Computed values

boron nitride (BN) in P-6m2, hexagonal, freestanding sheet, 1L nanosheet / LDA / electron affinity (EA): 1.48 eV; vs experimental value: BN (cubic, F-43m): electron affinity = -0.3 eV
ordered Mg0.5Cd0.5In2O4 in F-43m, cubic, neutral point defect Mg_In, supercell size: 28 atoms / PBEsol / mean radial displacement of the defect's first coordination shell (positive outward): -0.045 Å / max. displacement of host atoms: 0.070 Å
CuPt-ordered InP0.5As0.5 in R3m, rhombohedral, (11-20) surface, 6.3 Å slab / HSE06 / theoretical direct gap E_g,dir: 1.477 eV
LaNi2Si in R-3m, rhombohedral, (11-20) surface, 8.0 Å slab / PBE / theoretical electronic band gap: 0.00 eV
lithium iodide (LiI), thin film exposing the (001) face, approximately 15 Å thick / r²SCAN+rVV10 / electron affinity (EA): 1.21 eV
ordered Sn0.5Ge0.5S2, freestanding sheet / LAK / theoretical electronic band gap: 1.58 eV
ordered Ta0.5Nb0.5Al3 in C2/m, monoclinic / PBE (remark: doubtful: it includes the strain energy of another functional's geometry) / formation enthalpy: -0.37 eV per atom
zinc-blende aluminum antimonide / PBE+D3(BJ) / direction-averaged hole mass m_h (harmonic mean): 0.180 m0; vs experimental value: hole mass = 0.4 m_e
AlB2Fe2 MAB phase, (100) surface, 7.2 Å slab / PBEsol / E_vac − E_F: 4.90 eV
Fe3Ni2 in C2/m, monoclinic, (110) surface, 7.5 Å slab / PBEsol / E_vac − E_F: 4.48 eV
3C-SiC in F-43m / PET-MAD-S 1.6 (machine-learned potential) / average volume per atom: 10.3 Å3/atom; vs experimental value: volume = 10.35 Å³/atom (diffraction)
As2CaFeMn in I-4m2, tetragonal, (100) surface, 3.8 Å slab / PBEsol / theoretical electronic band gap: 0.00 eV
α′-gallium(III) sulfide in Cc, monoclinic / HSE06@PBE / theoretical direct gap E_g,dir: 2.768 eV; vs experimental value: optical gap = 3.44 eV (α, monoclinic)
PbSeTeZn in R3m, rhombohedral, freestanding sheet, 2-layer stack / PET-MAD-S 1.6+D3(BJ) (machine-learned potential) / cleavage energy E_cl: 0.28 J/m2
AlB2P3 in P3m1, (11-20) surface, 6.8 Å film / PBE / average nearest-neighbor distance ⟨d_NN⟩: 2.002 Å / extent of the slab's atomic coordinates along the surface normal: 6.236 Å / smallest interatomic separation: 1.906 Å
rhombohedral tungsten disulfide, freestanding sheet, 2-layer stack / r²SCAN+rVV10 (remark: doubtful) / IP: 5.39 eV; vs experimental value: WS2 (R3m): ionisation energy = 5.74 eV (film, 1 layer)
AgAuPt2 in C2/m, monoclinic / PBEsol / Debye temperature from elastic constants: 243.3 K
BInP2 in R3m, rhombohedral, (11-20) surface, 3.6 Å slab / PBEsol (remark: doubtful: it includes the strain energy of another functional's geometry) / surface energy γ: 0.26 J/m2
CNZr2 in P4/mmm, tetragonal, point defect Hf_Zr (next to 6 C), 16.7% Hf-doped / PBEsol / DOS near E_F (about ±0.4 eV): 0.256 states/eV per atom
ordered Mg0.2Zn0.8S0.2Se0.8 in Cm, monoclinic, point defect As_Se (site 3 of 4), 1 of 12 replaced / PBE / largest atomic spin magnetic moment: 0.262 μB
B2CSe, freestanding sheet / PBEsol (remark: doubtful) / IP: 3.47 eV
Al4As2BSb3 in Cm, monoclinic / LDA (remark: doubtful: it includes the strain energy of another functional's geometry) / formation enthalpy: -0.09 eV per atom
hexagonal vanadium diboride / PBE / unit cell dimension a: 2.994 Å / unit-cell parameter c: 3.027 Å / mass per unit volume: 5.127 g/cm^3 / average nearest-neighbor distance ⟨d_NN⟩: 1.918 Å / smallest interatomic separation: 1.729 Å; vs experimental value: a = 2.998 Å, density = 5.07 g/cm³ (hexagonal, theoretical density)
B1 tantalum carbide, (001) surface, 6.7 Å slab / PBEsol / surface energy γ: 1.82 J/m2; vs experimental value: TaC (phase not stated): mean surface energy = 1.29 J/m² (1373 K)